Calculated properties

DFT (r2SCAN) gives BaMgCdAs2 in P3m1 a formation energy of -0.99 eV/atom. r2SCAN+rVV10 predicts that Sr2CuO3 in Immm has a formation energy of -2.38 eV/atom. HSE06+D3 predicts that Cd5Zr2S4Cl10 in P-3m1 has a formation energy of -1.42 eV/atom. DFT (r2SCAN) predicts that o-LiBH4 has a formation energy of -0.37 eV/atom. When LiBH4 (Pnma) is measured, the formation enthalpy is -190.46 kJ/mol (single crystal, 298.15 K, solution calorimetry). r2SCAN+rVV10 gives KSnS in P-3m1 a formation energy of -0.80 eV/atom. DFT (r2SCAN) gives Nb7MoC8 in Fm-3m a formation energy of -0.54 eV/atom. DFT (r2SCAN) gives LaTl2 in P6/mmm a formation energy of -0.40 eV/atom. r2SCAN+rVV10 gives La2IrI2 in P-3m1 a formation energy of -1.32 eV/atom. r2SCAN+rVV10 gives CaLa2GeI4 in P-3m1 a formation energy of -1.62 eV/atom. DFT (LDA) gives TiS2 in P-3m1 a formation energy of -1.39 eV/atom. Experiment gives it a formation enthalpy of -407 kJ/mol, or -1.406 eV/atom (powder, thermochemical tables of Kubaschewski et al.). HSE06+D3 predicts that WO2 in P63/mmc has a formation energy of -1.83 eV/atom. When WO2 (P21/c) is measured, the formation enthalpy is -589.5 kJ/mol, or -2.037 eV/atom (298.15 K). DFT (r2SCAN) gives CaP3 in P-1 a formation energy of -0.75 eV/atom. DFT (r2SCAN) predicts that RaBaNb2O7 in Cmc21 has a formation energy of -3.13 eV/atom. hybrid DFT (HSE06) predicts that SrZnSn2O6 in C2/m has a formation energy of -1.90 eV/atom. r2SCAN+rVV10 gives PtNbNBr4 in C2 a formation energy of -0.51 eV/atom. DFT (r2SCAN) predicts that florenskyite (TiFeP) has a formation energy of -0.99 eV/atom. DFT (r2SCAN) predicts that KIO3 in R-3 has a formation energy of -0.96 eV/atom. Measurements on KIO3 (P1) find a formation enthalpy of -501.4 kJ/mol (298 K). r2SCAN+rVV10 gives LaMgAsI2 in P3m1 a formation energy of -1.40 eV/atom. r2SCAN+rVV10 predicts that fcc Sn has a formation energy of 0.19 eV/atom. Experimentally, Sn (grey tin, Fd-3m) has a formation enthalpy of -2.09 kJ/mol, or -0.0217 eV/atom (298 K, relative to white tin). r2SCAN+rVV10 predicts that K5SbS4Cl2 in Amm2 has a formation energy of -1.43 eV/atom. r2SCAN+rVV10 gives KLaSe2 in P63/mmc a formation energy of -2.09 eV/atom. DFT (r2SCAN) gives YAuO3 in Pnma a formation energy of -1.98 eV/atom. DFT (r2SCAN) gives MoReBe4 in F-43m a formation energy of -0.40 eV/atom. DFT (r2SCAN) predicts that Na2BeH4 in P21/m has a formation energy of -0.30 eV/atom.